r2SCAN meta-GGA run on NiMnF4 [Cmmm, no. 65] (remark: doubtful) finished: hole effective mass (harmonic mean over directions) = 3.556 m0
r2SCAN meta-GGA run on TaWNi6 [P-6m2], -0.8% biaxial strain in the (0001) plane finished: a = 5.015 Å, c = 4.296 Å, calculated density = 12.72 g/cc, mean NN distance = 2.486 Å, shortest Ni–neighbor distance in the first coordination shell = 2.453 Å, longest Ni bond length in the first coordination shell = 2.608 Å
DFT (PBE) run on Hg3S2Se [P3m1, no. 156] finished: atomic volume = 28.3 Å³ per atom
DFT (PBEsol) run on Sn2NiCu2Ag3 [R3m, no. 160], at 4 GPa finished: a = 4.428 Å, c = 21.83 Å, calculated density = 10.04 g/cc, mean NN distance = 2.648 Å, shortest Ag–neighbor distance in the first coordination shell = 2.640 Å, longest Ag bond length in the first coordination shell = 3.241 Å
DFT-LDA run on cinnabar (HgS) [P3221] finished: elastic stiffness c44 = 23.62 GPa, ν_VRH = 0.295; vs experiment: C44 21.4 GPa (α (cinnabar), single crystal, constant electric field)
DFT-LDA run on NbLa3O7 [Cmcm, no. 63], -1.2% uniaxial strain along [100] (remark: doubtful) finished: electron effective mass = 1.42 m0
DFT-LDA run on CsCl [Pm-3m] (remark: without LO-TO splitting) finished: maximum zone-center phonon frequency (no LO-TO splitting) = 112 cm⁻¹; vs experiment: CsCl (Pm-3m): highest zone-centre phonon 101 cm⁻¹ (film, far-infrared transmission)
PBE+D3(BJ) run on ordered Mo0.75W0.25Se2 [Pmm2, no. 25] finished: atomic volume = 19.7 Å³ per atom
DFT (PBE) run on NbAlBa2Se6 [P4/mmm, no. 123] finished: mean density of states in a window of roughly ±0.2 eV centred on E_F = 0.306 states/eV per atom
DFT-LDA run on WMoS2Se2 [P3m1], -4.5% biaxial strain in the (0001) plane finished: atomic volume = 16.9 Å³ per atom
HSE06 hybrid DFT run on Zn5SSe3Te [Imm2] finished: calculated lowest direct band-gap energy E_dir = 2.194 eV
WC run on Ge2Sc2S2Te3 [Cm, no. 8] finished: electron effective mass = 0.51 m0